## Ni2P (P-62m)
rev-vdW-DF2 results
lattice constant a: 5.858 Å
lattice constant c: 3.356 Å
observed: a = 5.865 Å (Fe2P type, XRD)

## hexagonal calcium zinc oxysulfide (P63mc, #186)
optB88-vdW results
lattice constant a: 3.757 Å
lattice constant c: 11.399 Å
observed: a = 3.755 Å (hexagonal)

## monoclinic KSi2P3 (C2/c, #15)
PBE results
lattice constant a: 10.216 Å
lattice constant b: 10.216 Å
lattice constant c: 21.372 Å
cell angle β: 96.86 degrees

## monoclinic CuCd(SeO3)2 (P21/c, #14)
PBEsol results
lattice constant a: 7.495 Å
lattice constant b: 10.538 Å
cell angle β: 93.71 degrees

## triclinic TlInP2Se6 (P-1, #2)
AM05 results
remark: it relaxed far from the starting structure
lattice constant a: 6.499 Å
lattice constant b: 8.420 Å
lattice constant c: 12.132 Å
cell angle α: 104.86 degrees
cell angle β: 94.60 degrees
cell angle γ: 105.54 degrees

## La2Zr2O7 (Fd-3m)
rVV10 results
lattice constant a: 10.905 Å
observed: a = 10.793 Å (298 K)

## chalcopyrite AgGaSe2 (I-42d)
MS2 results
lattice constant a: 5.970 Å
lattice constant c: 11.064 Å
observed: a = 5.973, c = 10.85 Å (chalcopyrite)

## orthorhombic IrGe (Pnma, #62)
rVV10 results
lattice constant a: 5.646 Å
lattice constant b: 3.692 Å
lattice constant c: 6.387 Å
observed: a = 5.611, b = 3.49, c = 6.281 Å (diffraction, on the paper's own axes)

## triclinic strontium lithium nitridoaluminate (P-1, #2)
optB88-vdW results
lattice constant a: 5.862 Å
lattice constant b: 7.500 Å
lattice constant c: 9.954 Å
cell angle α: 83.67 degrees
cell angle β: 76.85 degrees
cell angle γ: 79.60 degrees

## monoclinic Pb3BiV3O12 (Cc, #9)
revTPSS results
lattice constant a: 10.818 Å
lattice constant b: 15.294 Å
lattice constant c: 9.362 Å
cell angle β: 125.29 degrees

## tetragonal bismuth oxyiodide
B3LYP results
remark: it relaxed far from the starting structure
lattice constant a: 4.047 Å
lattice constant c: 14.276 Å
observed: a = 3.985, c = 9.129 Å (PbFCl type)

## cubic vanadium nitride
HSEsol results
lattice constant a: 4.144 Å
observed: a = 4.113 Å (rock salt)

## trigonal titanium dibromide (P-3m1, #164)
revTPSS results
remark: it relaxed far from the starting structure
lattice constant a: 3.744 Å
lattice constant c: 8.065 Å
observed: a = 3.629, c = 6.492 Å (CdI2 type)

## BaZnF4 (Cmc21)
revTPSS results
lattice constant a: 4.202 Å
lattice constant b: 14.707 Å
lattice constant c: 5.888 Å
observed: a = 4.191, b = 14.513, c = 5.835 Å (10 K, synchrotron powder diffraction, on the paper's own axes)

## ZrCl3 (P63/mcm)
vdW-DF2 results
lattice constant a: 6.504 Å
lattice constant c: 6.192 Å
observed: a = 6.36 Å (β-TiCl3 type, X-ray diffraction)

## monoclinic copper germanium sulfide (Cc, #9)
PBE results
lattice constant a: 6.492 Å
lattice constant b: 11.317 Å
lattice constant c: 6.533 Å
cell angle β: 109.20 degrees
observed: a = 5.3 Å (on the paper's own axes)

## t-zirconia
revPBE results
lattice constant a: 3.638 Å
lattice constant c: 5.346 Å
observed: a = 5.11 Å (tetragonal, face-centred fluorite-type cell)

## wolframite-type manganese molybdate
r²SCANh results
lattice constant a: 4.774 Å
lattice constant b: 5.744 Å
lattice constant c: 4.932 Å
cell angle β: 90.55 degrees

## monoclinic KCu4AsS4 (P21, #4)
BEEF-vdW results
lattice constant a: 6.664 Å
lattice constant b: 6.525 Å
lattice constant c: 9.822 Å
cell angle β: 103.89 degrees

## K (Im-3m)
PBE0 results
lattice constant a: 5.329 Å
observed: a = 5.247 Å (bcc)

## rhombohedral AgBiP2Se6 (R-3, #148)
BLYP results
remark: it relaxed far from the starting structure
lattice constant a: 6.961 Å
lattice constant c: 76.756 Å
observed: a = 6.652, c = 39.615 Å (single crystal, 298 K, single-crystal X-ray diffraction)

## Ca4Al6WO16 (I-43m)
r²SCAN+rVV10 results
lattice constant a: 9.336 Å
observed: a = 9.29 Å (diffraction)

## orthorhombic ErBiW2O9 (Pnma, #62)
B3LYP results
lattice constant a: 32.319 Å
lattice constant b: 5.696 Å
lattice constant c: 3.967 Å
observed: a = 32.112, b = 5.64, c = 3.958 Å (293 K, diffraction, on the paper's own axes)

## orthorhombic lithium gallium selenide (Pna21, #33)
BLYP results
lattice constant a: 7.085 Å
lattice constant b: 8.451 Å
lattice constant c: 6.783 Å
observed: a = 6.832, b = 8.237, c = 6.535 Å (diffraction, on the paper's own axes)